- tetragonal YBiV₂O₈ (I4̄m2, #119): GGA-PBEsol atomic volume 13.7 Å³/atom
- hexagonal Ti₂CAs (P6₃/mmc, #194): GGA-PBEsol atomic volume 12.9 Å³/atom
- tetragonal NaInGa₂S₄ (I4/m, #87): PET-OMat-S (machine-learned potential) atomic volume 24.6 Å³/atom
- trigonal BeCdHgTe₃ (P3m1, #156): PET-OMat-S (machine-learned potential) atomic volume 31.8 Å³/atom
- beta-Sn (I41/amd), +1% biaxial strain in the (110) plane: PET-OMAD-S (machine-learned potential) atomic volume 27.1 Å³/atom; vs observed: unstrained Sn (I41/amd): volume = 27.05 Å³/atom (diffraction)
- rhombohedral Cd₃BeS₂Te₂ (R3m, #160): BEEF-vdW atomic volume 28.1 Å³/atom
- Sn4Se3Te (R-3m), -0.75% biaxial strain in the (0001) plane: PET-OMat-S (machine-learned potential) atomic volume 28.8 Å³/atom
- orthorhombic Si₂Ge₃C (Imm2, #44), -0.5% biaxial strain parallel to (001): GGA-PBEsol atomic volume 17.7 Å³/atom
- orthorhombic BaRh₂GeAs (Fmm2, #42): GGA-PBEsol atomic volume 20.8 Å³/atom
- orthorhombic BeZn₂Te₃ (Imm2, #44): GGA-PBEsol atomic volume 25.8 Å³/atom
- rhombohedral ordered Rb₀.₈K₀.₂H (R3̄m, #166): GGA-PBEsol atomic volume 25.2 Å³/atom
- InBi (P4/nmm): PBEsol+D3(BJ) (remark: doubtful: it relaxed to a cell whose proportions differ from the given one's by over 8%) atomic volume 27.6 Å³/atom; vs observed: volume = 29.88 Å³/atom (diffraction)
- rhombohedral HfCoNiSi₃ (R3m, #160), P = 2 GPa: r2SCAN-L atomic volume 14.3 Å³/atom
- rhombohedral MoAg₂ (R3̄m, #166): BEEF-vdW atomic volume 17.3 Å³/atom
- D022 HfAl3 (I4/mmm): r²SCAN atomic volume 17.0 Å³/atom
- MoIrSi (Imma): r2SCAN+SOC atomic volume 14.1 Å³/atom
- Pb2SeTe (P-3m1): SG4 atomic volume 38.2 Å³/atom
- tetragonal Ti₂Ge (P4/nmm, #129): HSE12s atomic volume 16.1 Å³/atom
- tetragonal Cr₅Ru₃ (P4/mmm, #123): HSE atomic volume 12.1 Å³/atom
- orthorhombic ordered Al₀.₅In₀.₅N (Pmn2₁, #31): PET-OMAD-S (machine-learned potential) atomic volume 12.7 Å³/atom
- rhombohedral KNa₂P (R3m, #160): r²SCAN atomic volume 30.2 Å³/atom
- trigonal ordered Mg₀.₅Zn₀.₅Se (P3m1, #156), -1% strain applied along the [0001] axis: r²SCAN atomic volume 24.4 Å³/atom
- hexagonal PtCdAg₂ (P6̄m2, #187): SOGGA atomic volume 16.5 Å³/atom
- monoclinic In₂S₂Se (Cc, #9): GGA-PBEsol atomic volume 27.0 Å³/atom
- Cu2NiSiO4 (P2/m): HSE atomic volume 10.1 Å³/atom
- tetragonal NaPbSb (P4/nmm, #129): GGA-PBEsol atomic volume 33.0 Å³/atom
- cubic MgPtCuSn (F4̄3m, #216): HSE atomic volume 16.5 Å³/atom
- rhombohedral Mg₂YBiO₆ (R3, #146): r²SCAN atomic volume 12.2 Å³/atom
- tetragonal BaZnSi₃ (I4mm, #107): MACE-MPA-0 (machine-learned potential) atomic volume 20.9 Å³/atom
- tetragonal Ga₂Se₂Te (I4₁md, #109), -3% biaxial strain parallel to (110): TPSS atomic volume 28.6 Å³/atom; vs observed: unstrained Ga2Se2Te (I41md): volume = 28.26 Å³/atom (diffraction)
- full-Heusler TaFe2Al (Fm-3m), at 4 GPa: GGA-PBEsol atomic volume 12.3 Å³/atom
- NbPt2Se3Te3 (P3m1): rVV10 atomic volume 24.9 Å³/atom